First-principles data

bixbyite In2O3 / DFT-r2SCAN / theoretical band gap 1.6 eV [experimental value: band gap = 2.8 eV (indirect)]
WOF4 (space group P-1) / r2SCANh / volume per atom 15 Å3/atom [experimental value: WOF4 (C2/m): volume = 14.86 Å³/atom (diffraction)]
orthorhombic Ga2Ru (space group Fddd, No. 70) / PBE0 / formation energy from the elements -0.6 eV/atom [experimental value: formation enthalpy = -123 kJ/mol (powder, high-temperature direct synthesis calorimetry)]
tetragonal LaOBr (space group P4/nmm, No. 129) / HSE06+D3 / theoretical band gap 5.1 eV [experimental value: optical gap = 5.35 eV (powder, diffuse reflectance edge)]
double perovskite NbInCa2O6 / r2SCANh / theoretical band gap 5.0 eV
LaCoGe3 (space group I4mm) / AM05 / formation energy from the elements -0.7 eV/atom
B1 KH / BLYP / theoretical band gap 3.6 eV
bcc Fe (space group Im-3m) / r2SCAN+rVV10 / volume per atom 12 Å3/atom [experimental value: volume = 11.84 Å³/atom (diffraction)]
γ-CuBr (space group F-43m) / r2SCAN+D3 / modulus of elasticity in shear (isotropic) 10.9 GPa / orientation-averaged Young's modulus 30.6 GPa / Poisson's ratio of a randomly oriented polycrystal 0.404 / elastic stiffness constant C11 60.6 GPa / elastic stiffness constant C12 49.0 GPa / elastic stiffness constant C13 49.0 GPa [experimental value: C11 = 43.5 GPa, C12 = 34.9 GPa]
orthorhombic ZnBi2B2O7 (space group Pba2, No. 32) / DFT-PBE / volume per atom 13 Å3/atom [experimental value: volume = 12.13 Å³/atom (293 K, diffraction)]
orpiment (As2S3) / revTPSS / theoretical band gap 1.9 eV [experimental value: band gap = 2.5 eV (monoclinic)]
CsB3O5 (space group P212121), on the r2SCAN structure / QSGW with the vertex / theoretical band gap 10.3 eV [experimental value: optical gap = 7.42 eV (absorption edge)]
cubic EuB6 (space group Pm-3m, No. 221) / r2SCAN+D3 / formation energy from the elements -0.6 eV/atom
cementite (Fe3C) (space group Pnma, No. 62) / revTPSS / total magnetic moment per atom 1.4 Bohr magnetons per atom [experimental value: saturation moment per atom = 1.2 μB (cementite, 291 K, average per Fe atom at 18 C)]
tetragonal AgLaSb2 (space group P4/nmm, No. 129) / B3LYP / a-axis lattice constant 4.452 Å / c-axis lattice parameter 11.393 Å [experimental value: a = 4.391, c = 10.848 Å (tetragonal ZrCuSi2-type, powder XRD)]
monoclinic Ba2B6O13H4 (space group P2_1, No. 4), on the r2SCAN structure / G₀W₀@PBE / theoretical minimum direct energy gap 8.39 eV